Computed values

## Br2 H1 K1 (R-3m, #166)
PBEsol results
volume: 35.9 Å³/atom

## D022 VNi3 (I4/mmm, #139), biaxially strained by +0.75% in the (001) plane
TM results
volume: 10.9 Å³/atom
experimental value: unstrained VNi3 (I4/mmm): volume 11.31 Å³/atom (diffraction)